DFT results

FeNiB₂(010) (Pmn2₁) (15.3 Å film) was studied in PET-OMat-S (machine-learned potential), where its E_surf equals 2.10 J m-2.

Within hybrid DFT (HSE06), a sheet of CrSBr (Pmmn) (1 layer) is found to have a computed VBM–CBM gap of 1.94 eV. Measurements on CrSBr (Pmmn) find an optical gap of 1.33 eV (film, 3 layers, 4 K, micro-photoluminescence).

Within DFT (PBE), a neutral Ta vacancy defect (next to 4 Si, 7 Ta and 4 Zr) in ZrTa₃Si₂ (Pmc2₁) (24-atom cell) is found to have a mean density of states in a window of roughly ±0.4 eV centred on E_F of 0.567 states/eV per atom.

Ba₃SrS₄ (Pm-3m) was studied in PBE+D3 (remark: doubtful), where its atomic volume equals 30.7 Å³ per atom.

Within DFT (r2SCAN), RbCdBr₃ (Pm-3m) is found to have an electron effective mass m* of 0.19 m₀.

WMo3C4 (Imm2) was studied in r²SCAN+SOC (remark: doubtful: it includes the strain energy of another functional's geometry), where its formation enthalpy equals -0.21 eV atom⁻¹.

A 2D slab of 4Ha-NbSe₂ (1 layer) was studied in optB88-vdW (remark: doubtful: it includes the strain energy of another functional's geometry), where its formation enthalpy equals -0.79 eV atom⁻¹.

Within rSCAN, the (001) surface of Co3Se4 (C2/m) (15.8 Å film) is found to have a magnetic moment of 0.34 μ_B/atom.

Within DFT (PBE), As substituting for Si in B20 CoSi (P213) (1 in 16) is found to have a substitutional energy of 1.46 eV.

Within PBE+D3(BJ), a sheet of FeNbSe4 (Cm) (2 layers) (remark: doubtful) is found to have a cleavage energy of 0.52 J m-2.

Within r²SCAN+D3(BJ), SnSiGe4N8 (C2/m) is found to have an electron effective mass m* of 0.22 m₀.

TiZrSnSiO₈ (P-1) was studied in DFT (PBE), where its average bond length from Zr to its 6 closest atoms equals 2.094 Å.

A (111) film of IrSi2 (about 10 Å thick) was studied in DFT (PBEsol), where its lattice constant a equals 4.012 Å, its average nearest-neighbour interatomic distance equals 2.430 Å and its thickness excluding van der Waals radii equals 8.049 Å.

Within DFT (PBE), a neutral Cs interstitial in CsCu2I3 (Cmcm) (24-atom cell, from the pure elements) is found to have an E_form of 0.49 eV.

A 2D slab of 1T-SnSSe (3 layers) was studied in PBE+D3(BJ), where its electron effective mass m* equals 0.36 m₀.

Within rev-vdW-DF2, neutral I on the Ge site in GeBrI (P3m1) (27-atom cell) is found to have an average outward breathing displacement of the defect's nearest neighbours of 0.351 Å and a largest atomic shift in the host crystal of 0.472 Å.